Simulation summary

CoNi3Si8 (space group Cmmm) was studied in PBE, where its unit cell dimension a equals 7.648 Å, its unit cell dimension b equals 10.79 Å, its cell length c equals 3.830 Å, its calculated density equals 4.830 g/cm^3, its nearest-neighbor distance averaged over all atoms equals 2.323 Å and its minimum first-shell distance around Si equals 2.310 Å.

Hf2TiMoSi4 (space group Pm) (-2% biaxial strain in the (001) plane) was studied in r2SCAN, where its unit cell dimension a equals 4.973 Å, its unit cell dimension b equals 3.641 Å, its cell length c equals 6.783 Å, its calculated density equals 8.290 g/cm^3, its nearest-neighbor distance averaged over all atoms equals 2.472 Å and its minimum first-shell distance around Mo equals 2.573 Å.

Within PBE+D3(BJ), ReWSe4 (space group Cm) (-0.8% biaxial strain in the (100) plane) is found to have a unit cell dimension a of 13.08 Å, a unit cell dimension b of 3.208 Å, a cell length c of 5.640 Å, a calculated density of 9.737 g/cm^3, a nearest-neighbor distance averaged over all atoms of 2.513 Å and a minimum first-shell distance around Re of 2.493 Å.

Within r2SCAN, Sn3CuZr5 (space group P6_3/mcm) is found to have a unit cell dimension a of 8.647 Å, a cell length c of 5.879 Å, a calculated density of 7.640 g/cm^3, a nearest-neighbor distance averaged over all atoms of 2.837 Å, a minimum first-shell distance around Zr of 2.697 Å and a longest Zr bond length in the first coordination shell of 3.132 Å. As measured, it has a = 8.6, c = 5.868 Å (X-ray diffraction).